First-principles data

| crystal | symmetry | theory | remark | result | experiment |
|---|---|---|---|---|---|
| hydroxyl topaz (Al2SiO4(OH)2) | Pnma, No. 62 | r2SCANh | - | formation energy -2.64 eV/atom | - |
| Ni3S2 | R32 | LAK | - | magnetic moment 0.00 μB/atom | - |
| Re2Al | I4/mmm, No. 139 | rev-vdW-DF2 | - | formation energy -0.24 eV/atom | - |
| α-quartz-type GaAsO4 | - | HSE06 | - | bulk modulus 35 GPa | - |
| KEuGeS4 | P2_1, No. 4 | rev-vdW-DF2 | - | volume 25.5 Å³/atom | volume 25.33 Å³/atom (167 K, diffraction) |
| double perovskite Sr2InNbO6 | P2_1/c, No. 14 | r2SCAN+rVV10 | - | calculated least direct gap 4.41 eV | - |
| rocksalt NiO | - | PBE0 | - | formation energy -1.50 eV/atom | formation enthalpy -240 kJ/mol (cubic, 298 K) |
| B20 PdGa | - | LAK | - | formation energy -0.55 eV/atom | formation enthalpy -143 kJ/mol (give or take 0.024, by high-temperature direct synthesis calorimetry) |
| 2H-SnS2 | P-3m1, No. 164 | vdW-DF2 | - | volume 25.7 Å³/atom | - |
| rhombohedral TiF3 | R-3c, No. 167 | PBEsol | - | volume 14.8 Å³/atom | volume 14.53 Å³/atom (diffraction) |
| L12 PdCu3 | Pm-3m | vdW-DF3-opt2 | - | lattice constant a 3.691 Å | a = 3.662 Å (α', ordered Cu3Au type) |
| P-phase NaNbO3 | Pbcm | PBE0 | - | calculated least direct gap 4.67 eV | smallest direct gap 4.45 eV (295 K, spectroscopic ellipsometry) |
| LiGaO2 | Pna2_1, No. 33 | HSEsol | - | lattice constant a 5.362 Å; lattice constant b 6.312 Å; lattice constant c 4.968 Å | a = 5.406, b = 6.38, c = 5.013 Å (beta, orthorhombic, Pna2_1 setting, X-ray powder diffraction, on the paper's own axes) |
| siderite (FeCO3) | - | BLYP | of the electrons alone, at long wavelengths | refractive index 2.31; birefringence 0.443 | refractive index 1.789 (calcite type, geometric mean of ordinary (twice) and extraordinary indices), size of the birefringence 0.242 (siderite, at 589 nm) |
| Na2Be4(B2O5)(BO3)2 | P1 | rev-vdW-DF2 | - | formation energy -2.63 eV/atom | - |
| LiBaF3 | Pm-3m | r²SCAN | - | calculated least direct gap 7.40 eV | optical gap 10.08 eV (single crystal, VUV absorption edge) |
| K2Mg(CO3)2 | R-3m, No. 166 | RPBE | - | elastic constant C33 31.5 GPa; elastic constant C44 11.8 GPa; elastic constant C66 38.2 GPa | - |
| hemimorphite (Zn4Si2O7(OH)2·H2O) | - | B3LYP | - | volume 11.9 Å³/atom | volume 11.48 Å³/atom (diffraction) |
| spinel ZnCr2O4 | - | revPBE | - | static dielectric constant 11.6 | - |
| CdI2-type GeI2 | P-3m1, No. 164 | r2SCANh | - | calculated band gap 2.73 eV | band gap 2.59 eV (optical measurement) |
| zincblende ZnTe | - | B3LYP | - | isotropic shear modulus 23.6 GPa; isotropic Young's modulus 59.5 GPa; isotropic Poisson's ratio 0.259; elastic constant C11 62.6 GPa; elastic constant C12 30.6 GPa; elastic constant C13 30.6 GPa | shear modulus 23.5 GPa, Young's modulus 61.3 GPa (bulk sample, nanoindentation), Poisson's ratio 0.31, C11 71.3 GPa (300 K), C12 40.7 GPa (300 K) |
| La3LuSe6 | Pnnm, No. 58 | revPBE+D3 | - | formation energy -2.05 eV/atom | - |
| rocksalt SrO | - | HSEsol | - | electronic permittivity 3.41 | electronic permittivity 3.2 (rock-salt) |
| MgBr2 | P-3m1, No. 164 | BLYP | it relaxed far from the starting structure | lattice constant a 3.960 Å; lattice constant c 11.044 Å | a = 3.815 Å (CdI2 type) |